We ran MACE-MPA-0 (machine-learned potential) on ZrGeO$_4$ (C222$_1$) (remark: without LO-TO splitting) and found that its highest zone-center phonon frequency is 945 cm⁻¹. In the lab, ZrGeO4 (I41/a) shows a highest zone-centre phonon of 802 cm⁻¹ (powder, Raman spectroscopy).
When VRh3 (Pm-3m) is calculated with HSE06, the volume is 13.2 Å³ per atom. Experiment gives it a volume of 13.55 Å³/atom (diffraction).
We ran optB86b-vdW on Mn$_2$CoAl (F$\bar{4}$3m) ([110], [001] shear strain component = +1.5%) (remark: doubtful: the run may have ended in a false, metastable or unconverged electronic or spin state) and found that its largest spin moment on one atom is 2.851 μB.
When Al$_3$PSb$_2$ (P3m1) (constrained to the Ga$_3$PSb$_2$ lattice) is calculated with HSE06, the lowest optical phonon at the zone centre (negative if imaginary) is 50.19 cm⁻¹.
We ran PET-OMAD-S (machine-learned potential) on monoclinic AlNbO$_4$ and found that its volume is 11.8 Å³ per atom.
When Ca3Ag (P-6m2) is calculated with PBEsol, the volume is 34.3 Å³ per atom.
When Co3AlGa2 (P-3m1) is calculated with RPA@r2SCAN, the formation energy is -0.33 eV per atom.
We ran MACE-MPA-0 (machine-learned potential) on HfAlSe (P4/nmm) and found that its volume is 19.4 Å³ per atom.
We ran PBEsol+DMFT on FeCo$_3$Mn$_4$ (Im$\bar{3}$m) and found that its largest lasting moment of a d shell in the paramagnet is 3.172 μB and its largest instantaneous moment of a d shell is 3.425 μB.
When Ga$_3$AlN$_4$ (I$\bar{4}$2m) is calculated with HSE06, the calculated band gap is 3.63 eV. Experimentally, Al0.25Ga0.75N (alloy) has an optical gap of 4.2 eV (film, nanostructure, 10 K, approximate absorption edge, waveguide layer in GaN quantum dot heterostructure, photoluminescence excitation).
We ran r2SCAN+rVV10 on Si$_2$STe$_2$Se (Cm) and found that its hole mass (harmonic mean over directions) is 1.144 m_e and its energy of mixing from Si2SSe3 and Si2STe3 in the Cm structure is 6.560 meV/atom.
We ran N12 on ZnRh2Ga (Fm-3m) and found that its density of states within about 0.2 eV of the Fermi level is 0.289 states/eV per atom and its mean Fermi velocity is 7.328 10⁵ m/s.